r2SCAN+rVV10 run on half-Heusler ZrRuTe(3 3 1) slab (remark: may be polar) finished: surface energy σ = 1.82 J/m^2
r2SCAN+rVV10 run on w-boron nitride finished: average volume per atom = 5.9 Å³/atom; vs measured: BN (F-43m): volume 5.91 Å³/atom (diffraction)
r²SCAN run on tetragonal RbNi₂P₂ in #139 finished: E_form = -0.56 eV/atom
r²SCAN run on monoclinic Na₄GaAlTa₂O₁₀ in #9 finished: net spin moment = 0.00 μB/atom
r²SCAN run on YMgZn2 in Fm-3m finished: phonon-limited resistivity at 300 K along the most conductive direction (r2SCAN) = 11.37 μΩ·cm, ratio of the largest to the smallest principal resistivity calculated with r2SCAN = 1.00, r2SCAN electron-phonon resistivity at 77 K in the Ziman approximation = 2.02 μΩ·cm, temperature coefficient of resistivity (TCR) due to electron-phonon scattering at 300 K, calculated with r2SCAN = 0.355 % per K, electron mean free time in the Drude model at 300 K = 13.5 fs, intraband plasma energy at the r2SCAN level = 5.65 eV
HSE06 run on cubic TaIrSi in #216 finished: net spin moment = 0.00 μB/atom
r²SCAN run on Cu5Si3 in P63/mcm finished: density = 6.55 g/cm^3, E_compound − E_competing phases = 257 meV per atom, cohesive energy of the solid = 3.99 eV/atom, DOS(E_F) = 0.33 per eV per atom
HSE06 run on orthorhombic InTaO₃F₂ in #51 finished: electronic dielectric constant = 3.45, lowest optical phonon frequency at Γ = -126 1/cm, ω_max(Γ) with LO–TO splitting = 952 1/cm
r2SCAN+U run on monoclinic CaV₃O₈ in #11 finished: net spin moment = 0.00 μB/atom
r²SCAN run on orthorhombic Ca₃P₂F₄ in #20 finished: E_form = -3.09 eV/atom
HSE06 run on Li2Zn2InGaP4 in P-4m2 finished: calculated bandgap energy = 1.47 eV
r2SCAN, for the best-conducting or the mean polarisation run on orthorhombic BaCaNb₂O₆ in #31 finished: lowest plasmon energy (best-conducting or mean polarization) = 2.10 eV
r²SCAN run on orthorhombic VNiB in #62 finished: rigidity modulus = 179 GPa, Young's modulus E = 443 GPa
r2SCAN, of the electrons alone, at long wavelengths run on rhombohedral MgSc(CN₂)N in #160 finished: birefringence Δn = 0.233, refractive index n = 2.200
r²SCAN run on rhombohedral Hf₂Fe₃Co in #166 finished: E_form = -0.26 eV/atom
r²SCAN run on monoclinic CuAgP₄ in #14, temperature: 300 finished: r2SCAN Boltzmann-transport lattice thermal conductivity κ_l along the best-conducting direction at 300 K = 1.28 W/(m·K), κ_L (avg., isotopically pure, 300 K, r2SCAN-BTE) = 1.05 W/(m·K), four-phonon scattering fraction for heat-carrying modes at 300 K from the Boltzmann transport equation with r2SCAN = 17.0 %, thermal-conductivity-weighted median phonon mean free path at 300 K from r2SCAN BTE calculations = 17.9 nm, κ_lat along the a axis at 300 K from the phonon Boltzmann equation in r2SCAN = 0.97 W/(m·K), phonon thermal conductivity along b at 300 K from r²SCAN Boltzmann transport calculations = 1.08 W/(m·K)
r2SCAN+U run on trigonal Mg₄VO₅ in #164 finished: density = 4.00 g/cm^3, E_compound − E_competing phases = 51 meV per atom
r²SCAN run on cubic cobalt(IV) oxide (CoO₂) in #205 finished: rigidity modulus = 183 GPa, Young's modulus E = 456 GPa
r²SCAN run on trigonal calcium perrhenate (CaRe₂O₈) in #147 finished: net spin moment = 0.00 μB/atom
r²SCAN run on rhombohedral trisodium hexafluoroaluminate (Na₃AlF₆) in #148 finished: E_form = -3.39 eV/atom; vs measured: Na3AlF6 (P21/c): formation enthalpy -3312 kJ/mol (298 K, Kubaschewski's thermochemical tables)
r²SCAN run on ZnAl2Zr7N11 in P31m finished: E_form = -1.66 eV/atom
G0W0 with spin-orbit coupling run on trigonal barium metaantimonate (BaSb₂O₆) in #162 finished: calculated bandgap energy = 5.65 eV
r²SCAN run on orthorhombic GaAlSiO₄ in #33 finished: average volume per atom = 14.4 Å³/atom
r²SCAN run on Ta6Mo2FeBe3 in P-3m1, (10-10) surface finished: surface energy σ = 2.81 J/m^2